{"compound": "hexagonal NbLiO₂", "space_group": "P6₃/mmc", "system": "[11-20] axis strained by -3%, remaining dimensions unchanged", "method": "HSE06 hybrid DFT", "calculated lowest direct bandgap [eV]": 2.284}
{"compound": "Ni4N", "space_group": "Pm-3m", "method": "MS-B86bl", "remark": "doubtful: the cells may be in different spin or electronic states, so their differences needn't come from the stated change", "net spin moment [μ_B/atom]": 0.34}
{"compound": "cubic CuPd₂Zn", "space_group": "Fm-3m", "method": "r2SCAN+rVV10", "ΔH_f [eV/atom]": -0.42}
{"compound": "tetragonal SnPt₂AgSr", "space_group": "I-4m2", "system": "fixed SrMgPt₂Sn cell", "method": "DFT (PBEsol)", "phonon contribution to the basal-plane electrical resistivity at 300 K [μΩ·cm]": 18.71, "phonon resistivity ρ_ph parallel to c at T = 300 K [μΩ·cm]": 20.93, "electron-phonon coupling parameter": 0.448, "electron mean free path (EMFP) at 300 K [nm]": 7.450}
{"compound": "rhombohedral Cd₂SSe", "space_group": "R3m", "method": "Stillinger-Weber (force field)", "atomic volume [Å^3/atom]": 26.2}
{"compound": "hexagonal VZr₃Ta₂N₆", "space_group": "P-6m2", "method": "optPBE-vdW", "DOS within ~0.4 eV of E_F [states/eV per atom]": 0.434}
{"compound": "orthorhombic InAl₂Y₆Mg₃", "space_group": "Immm", "method": "DFT-LDA", "DOS within ~0.4 eV of E_F [states/eV per atom]": 0.664}
{"compound": "orthorhombic PbTiZrS₂", "space_group": "Cmcm", "method": "optB88-vdW", "DOS within ~0.2 eV of E_F [states/eV per atom]": 0.679}
{"compound": "monoclinic Cu₂SiS₃", "system": "(001) plane strained biaxially by +3%", "method": "HSE06 hybrid DFT", "calculated lowest direct bandgap [eV]": 2.388, "experimental value": "unstrained Cu2SiS3 (Cc): band gap 2.56 eV (powder)"}
{"compound": "WMo3N4", "space_group": "P3m1", "method": "HSE06 hybrid DFT", "atomic volume [Å^3/atom]": 11.5}
{"compound": "V₂Ta Laves phase", "space_group": "Fd-3m", "method": "r2SCAN meta-GGA", "atomic volume [Å^3/atom]": 15.0, "experimental value": "volume 15.29 Å³/atom (diffraction)"}
{"compound": "orthorhombic IrTi₂Ge₅", "space_group": "C222", "method": "DFT (PBEsol)", "remark": "without LO-TO splitting", "top zone-centre optical mode [cm-1]": 297}
{"compound": "tetragonal MgZr₂ScN", "space_group": "P4/mmm", "system": "(001) plane strained biaxially by +2.4%", "method": "r2SCAN meta-GGA", "atomic volume [Å^3/atom]": 18.9}
{"compound": "tetragonal Mg₄CsP₃", "space_group": "P4/mmm", "method": "HSE06 hybrid DFT", "calculated lowest direct bandgap [eV]": 2.088}
{"compound": "orthorhombic RhLa₂", "space_group": "Pnnm", "method": "r2SCAN meta-GGA", "mass per unit volume [g/cm3]": 6.400, "mean nearest-neighbour distance [angstrom]": 2.858, "lattice parameter a [angstrom]": 6.797, "b-axis lattice constant [angstrom]": 6.802, "length of lattice vector c [angstrom]": 4.273, "average of the 6 shortest interatomic distances from the Rh site [angstrom]": 2.885}
{"compound": "HfZr3Zn2", "space_group": "P4mm", "method": "DFT-LDA", "DOS within ~0.2 eV of E_F [states/eV per atom]": 1.049}
{"compound": "Sr2CuSi", "space_group": "R3m", "method": "MACE-MPA-0 (machine-learned potential)", "second-order elastic constant C44 [GPa]": 6.96, "isotropic Poisson ratio (VRH)": 0.276}
{"compound": "GaAlNP", "space_group": "P2221", "method": "r2SCAN meta-GGA", "lattice parameter a [angstrom]": 4.932, "b-axis lattice constant [angstrom]": 4.940, "length of lattice vector c [angstrom]": 4.969, "mass per unit volume [g/cm3]": 3.887, "mean nearest-neighbour distance [angstrom]": 2.068}
{"compound": "tetragonal Nb₂ZrN₃", "space_group": "P4/nmm", "method": "r2SCAN+SOC", "atomic volume [Å^3/atom]": 11.2}
{"compound": "ZrGa", "space_group": "P4/mmm", "system": "on the lattice of ZrAl", "method": "BEEF-vdW", "calculated energy band gap [eV]": 0.00}
{"compound": "rhombohedral AgBa₂O₂I", "space_group": "R-3m", "method": "PET-OMAD-S (machine-learned potential)", "K_0 [GPa]": 40}
{"compound": "orthorhombic ZnHOF", "space_group": "Pmn2₁", "method": "DFT (PBEsol)", "calculated energy band gap [eV]": 2.64, "experimental value": "ZnHOF (Pna21): optical gap 3.6 eV (298 K, direct transition assumed in Tauc analysis, UV-Vis Tauc plot)"}
{"compound": "trigonal Sr₃SeTe₂", "space_group": "P-3m1", "method": "DFT (PBEsol)", "second-order elastic constant C13 [GPa]": 27.45, "second-order elastic constant C33 [GPa]": 60.74, "second-order elastic constant C44 [GPa]": 32.47, "isotropic Poisson ratio (VRH)": 0.243, "aggregate compressional wave velocity V_P [km/s]": 3.802, "v_t (polycrystal) [km/s]": 2.215}
{"compound": "hexagonal Cu₃P", "space_group": "P6₃22", "method": "DFT-LDA", "ΔH_f [eV/atom]": 0.14, "experimental value": "Cu3P (P63cm): formation enthalpy -36.2 kcal/mol (298 K)"}
{"compound": "orthorhombic MoPAs", "space_group": "Cmc2₁", "system": "(001) plane strained biaxially by -0.75%", "method": "MACE-MPA-0 (machine-learned potential)", "atomic volume [Å^3/atom]": 15.4}
{"compound": "SrNb2O6", "space_group": "Pbam", "method": "WC", "remark": "doubtful: it includes the strain energy of another functional's geometry", "ΔH_f [eV/atom]": -3.01}
{"compound": "trigonal PtSnTiSe₆", "space_group": "P3m1", "system": "(0001) plane strained biaxially by +1.2%", "method": "optB88-vdW", "DOS within ~0.2 eV of E_F [states/eV per atom]": 0.281, "strain energy [meV per atom]": 2.641, "mean in-plane stress (negative in compression) [GPa]": 1.494}
{"compound": "Sn3PbS8", "space_group": "P422", "method": "r2SCAN meta-GGA", "ΔH_f [eV/atom]": -0.26}
{"compound": "CdI2-type HfSe₂", "system": "applied [1-100]–[11-20] shear of +1.2%", "method": "rev-vdW-DF2", "strain energy [meV per atom]": 0.528, "shear stress τ [GPa]": 0.573}
{"compound": "YK2BiSeS3", "space_group": "Pm", "method": "DFT (PBEsol)", "remark": "doubtful", "m_h* (harmonic average over directions) [m0]": 0.600}
{"compound": "SrPtSO6", "space_group": "P312", "method": "MACE-MPA-0 (machine-learned potential)", "second-order elastic constant C44 [GPa]": 39.91, "isotropic Poisson ratio (VRH)": 0.285, "aggregate compressional wave velocity V_P [km/s]": 5.687, "v_t (polycrystal) [km/s]": 3.119, "Θ_D (elastic) [K]": 440.2}
{"compound": "orthorhombic Al₄InN₅", "space_group": "Imm2", "method": "r2SCAN+SOC", "remark": "doubtful: it includes the strain energy of another functional's geometry", "ΔH_f [eV/atom]": -1.27}